DFT results

Calculations on MoWSSe3 [#156] with r²SCAN+D3(BJ) yield a volume per atom of 19.8 Å3/atom.
Calculations on TiZr2S3H3Cl3 [#8] with rev-vdW-DF2 yield a volume per atom of 16.2 Å3/atom.
With r²SCAN+SOC, we obtain for YSn2N3 [I4/mmm] a volume per atom of 14.4 Å3/atom.
With HSE06, we obtain for IrCuAl4 [P4/mcc] a volume per atom of 15.7 Å3/atom.
With r²SCAN+rVV10, we obtain for Ti6Nb3NiPd2 [Cmmm] a volume per atom of 15.9 Å3/atom.
With SG4, we obtain for MgCd2HgTe4 (magnesium cadmium mercury telluride) [#111] a volume per atom of 34.0 Å3/atom.
With r²SCAN-L, we obtain for Y2LaNC2 [#164] (under biaxial strain of +2% in the (0001) plane) a volume per atom of 17.4 Å3/atom.
Calculations on Sb4S5 [P21] with r²SCAN+D3(BJ)-ATM yield a volume per atom of 29.7 Å3/atom.
Calculations on intermetallic Y2Rh3Cu [#166] with LDA yield a volume per atom of 16.4 Å3/atom.
Calculations on YFI2 [#194] with r²SCAN+D3(BJ)-ATM yield a volume per atom of 28.3 Å3/atom.
Calculations on Cd3Zn2Te5 [I-4m2] with r2SCAN yield a volume per atom of 32.5 Å3/atom.
Calculations on Sb3PS2Se4 [Cm] with MACE-MPA-0+D3(BJ) (machine-learned potential) yield a volume per atom of 26.2 Å3/atom.
With SevenNet-0 (machine-learned potential), we obtain for BiSbO3 [#33] (+1.5% strain applied along the [100] axis) a volume per atom of 18.6 Å3/atom.
Calculations on half-Heusler PtTiGe [#216] with PET-OMat-S (machine-learned potential) yield a volume per atom of 17.9 Å3/atom.
Calculations on Al3GaC2O2 [Fmm2] with PBEsol yield a volume per atom of 11.4 Å3/atom.
Calculations on YAuS2 [R-3m] with WC yield a volume per atom of 26.0 Å3/atom.
Calculations on HP3-silicon disulfide with TM yield a volume per atom of 21.3 Å3/atom. Experimentally, it has a volume of 21.34 Å³/atom (diffraction).
Calculations on GeTi2SiSb2 [P-4m2] with r2SCAN yield a volume per atom of 18.4 Å3/atom.
With r2SCAN, we obtain for Cs6OPo2 [#164] a volume per atom of 44.9 Å3/atom.
Calculations on CaCd2Ga2N4 (calcium cadmium gallium nitride) [#8] with r²SCAN+SOC yield a volume per atom of 13.8 Å3/atom.
With r²SCAN+D3(BJ), we obtain for YSCl [Pmmn] a volume per atom of 26.5 Å3/atom.
Calculations on AlTa3C2 MAX phase with MS-PBEl yield a volume per atom of 13.2 Å3/atom. In the lab, it shows a volume of 13.18 Å³/atom (293 K, diffraction).
With HSE06, we obtain for HfWZr2C4 [Pmmm] a volume per atom of 11.9 Å3/atom.
With optPBE-vdW, we obtain for Sr3PN [#8] a volume per atom of 28.0 Å3/atom.